compound & space group & system & theory & remark & result & experiment \\
\hline
triclinic C$_{12}$H$_{10}$Cl$_2$CdN$_2$O$_4$ & P$\bar{1}$, no. 2 & - & HSE06+D3(BJ) & - & calculated E$_g$ (direct) 3.893 eV & - \\
Pb2SnTiO6 & P4mm & - & DFT-PBEsol & without LO-TO splitting & ω$_{max}$(Γ) 749 cm-1 & - \\
tetragonal Br$_2$NiO$_2$Sr$_2$ & I4/mmm, no. 139 & spins ferromagnetic & r²SCAN+D3(BJ) & - & N(E) within ~0.4 eV of E$_F$ 0.254 states/eV per atom; spin polarization near the Fermi level -62.44 %; largest atomic spin magnetic moment 1.081 Bohr magnetons & - \\
orthorhombic As$_2$Ga$_3$P & Immm, no. 71 & on the lattice of In3PAs2 & DFT (LDA) & - & calculated bandgap energy 0.0 eV & - \\
monoclinic BaSr$_2$Te$_4$Zn & P2/m, no. 10 & - & DFT-PBEsol & - & lowest q = 0 optical phonon frequency ν$_{opt}$ (minus sign if imaginary) -61.38 cm-1 & - \\
triclinic Br$_4$GaHg & P$\bar{1}$, no. 2 & - & HSE06+D3(BJ) & - & calculated bandgap energy 3.3 eV & - \\
tetragonal Fe$_4$IrRhSi$_2$ & P$\bar{4}$m2, no. 115 & - & DFT (LDA) & - & net magnetic moment μ 1.1 μB per atom & - \\
monoclinic CCo$_2$La$_2$Si$_2$ & C2/m, no. 12 & - & PET-OMat-S (machine-learned potential) & - & atomic volume 18 Å^3/atom & - \\
rhombohedral Hf$_2$RhV$_3$ & R$\bar{3}$m, no. 166 & -0.5% biaxial strain in the (0001) plane & DFT-r2SCAN & - & calculated bandgap energy 0.0 eV & - \\
CaBF5 & Pmn21 & - & DFT-PBEsol & - & atomic volume 11 Å^3/atom & - \\
tetragonal Au$_2$LuO$_4$ & I4$_1$/a, no. 88 & - & MACE-MPA-0 (machine-learned potential) & - & lowest q = 0 optical phonon frequency ν$_{opt}$ (minus sign if imaginary) 94.82 cm-1 & - \\
B2 MnRh & - & spins up-up-down & DFT-r2SCAN & - & N(E) within ~0.4 eV of E$_F$ 0.787 states/eV per atom; spin polarization near the Fermi level 11.59 %; largest atomic spin magnetic moment 3.869 Bohr magnetons; relative total energy (ferromagnetic start = 0) 32.00 meV per Mn atom & MnRh (tetragonal CuAu (L1_0) type, P4/mmm): ordered moment = 2.3 μB (for Mn, 77 K, neutron diffraction) \\
Ga2AlNAs2 & P3m1 & - & DFT-PBEsol & - & N(E) within ~0.4 eV of E$_F$ 0.104 states/eV per atom & - \\
rhombohedral MoO$_6$W & R3m, no. 160 & -0.5% biaxial strain in the (0001) plane & DFT-HSE06 & - & unit cell dimension a 5.362 angstrom; c 13.41 angstrom; D$_{calc}$ 5.607 g cm⁻³; mean NN distance 1.762 angstrom; distance from molybdenum to the closest atom in its first coordination shell 1.753 angstrom; longest Mo–X distance (X = first-shell neighbor) 1.753 angstrom & - \\
orthorhombic Cr$_4$Mn$_3$Ru & Pmmm, no. 47 & - & MACE-MPA-0 (machine-learned potential) & - & Hill-averaged shear modulus G$_H$ 77.41 GPa; Young's modulus (Voigt–Reuss–Hill average) 183.7 GPa; Poisson's ratio ν$_H$ in the Hill approximation 0.186; v$_L$ (polycrystal) 4.989 km/s; aggregate shear-wave velocity V$_S$ 3.098 km/s; Debye characteristic temperature from elastic data 441.7 K & - \\
tetragonal Cl$_2$CuO$_2$Sr$_2$ & I4/mmm, no. 139 & - & PET-OMat-S (machine-learned potential) & - & atomic volume 18 Å^3/atom & volume = 17.63 Å³/atom (diffraction) \\